{"formula": "Ag2Li4BiSb", "sg": "P4/nmm, tetragonal", "xc": "PBEsol", "unit-cell edge length a [angstrom]": 4.333, "c [angstrom]": 15.11}
{"formula": "SrMg2N2", "sg": "P-3m1", "xc": "PBE", "unit-cell edge length a [angstrom]": 3.639, "c [angstrom]": 6.397, "density [g/cm³]": 3.717, "nearest-neighbor distance averaged over all atoms [angstrom]": 2.294, "smallest interatomic separation [angstrom]": 2.177, "observed": "a = 3.622, c = 6.359 Å"}
{"formula": "TiMoS2Se2", "sg": "P3m1, trigonal", "case": "Sb dopant on a Se site (next to 3 Ti), on 1 of 8 sublattice sites", "xc": "r²SCAN+D3(BJ)", "unit-cell edge length a [angstrom]": 3.283, "c [angstrom]": 12.83, "average distance from the dopant site to its 3 nearest neighbors [angstrom]": 2.950, "relative change in volume per atom [%]": 0.909}
{"formula": "TiHfCN", "sg": "P4/mmm, tetragonal", "xc": "PBE", "unit-cell edge length a [angstrom]": 3.135, "c [angstrom]": 4.502}
{"formula": "MgZnO2", "sg": "P3m1, trigonal", "case": "Cu dopant on a Zn site (site 2 of 2), on 1 of 8 sublattice sites", "xc": "PBEsol", "unit-cell edge length a [angstrom]": 3.261, "c [angstrom]": 10.29, "average distance from the dopant site to its 4 nearest neighbors [angstrom]": 1.988, "relative change in volume per atom [%]": -0.184}
{"formula": "SnGeS2Se2", "sg": "Cm, monoclinic", "xc": "PBE+D3(BJ)", "unit-cell edge length a [angstrom]": 13.28, "b lattice parameter [angstrom]": 3.643, "c [angstrom]": 12.58, "density [g/cm³]": 5.094, "nearest-neighbor distance averaged over all atoms [angstrom]": 2.523, "β (conventional cell) [deg]": 117.7}
{"formula": "cubic Laves phase HfW2", "case": "vanadium dopant on a Hf site, on 1 of 8 sublattice sites", "xc": "PBE", "unit-cell edge length a [angstrom]": 7.588, "average distance from the dopant site to its 16 nearest neighbors [angstrom]": 3.166, "relative change in volume per atom [%]": -1.148}
{"formula": "barium cuprate", "sg": "Cmcm, orthorhombic", "case": "N dopant on an O site (6-fold site), 25% N-doped", "xc": "r²SCAN", "unit-cell edge length a [angstrom]": 4.039, "b lattice parameter [angstrom]": 16.62, "c [angstrom]": 4.002, "mean dopant–nearest-neighbour distance [angstrom]": 1.834, "relative change in volume per atom [%]": 1.901}
{"formula": "Ba3Sr", "sg": "P63/mmc, hexagonal", "xc": "PBEsol", "unit-cell edge length a [angstrom]": 8.624, "c [angstrom]": 7.094}
{"formula": "AlScGaN3", "sg": "I4mm, tetragonal", "case": "Cd dopant on a Ga site, on 1 of 5 sublattice sites", "xc": "PBEsol", "unit-cell edge length a [angstrom]": 3.061, "c [angstrom]": 12.82, "average distance from the dopant site to its 6 nearest neighbors [angstrom]": 2.293, "relative change in volume per atom [%]": 2.505}
{"formula": "Ge5C3", "sg": "Cm, monoclinic", "case": "As dopant on a C site (site 2 of 3), 16.7% As-doped", "xc": "PBEsol", "unit-cell edge length a [angstrom]": 11.12, "b lattice parameter [angstrom]": 3.482, "c [angstrom]": 6.536, "mean dopant–nearest-neighbour distance [angstrom]": 2.004, "relative change in volume per atom [%]": 8.935}
{"formula": "Si3C2Ge", "sg": "P21, monoclinic", "xc": "PBE", "unit-cell edge length a [angstrom]": 3.237, "b lattice parameter [angstrom]": 5.580, "c [angstrom]": 9.030}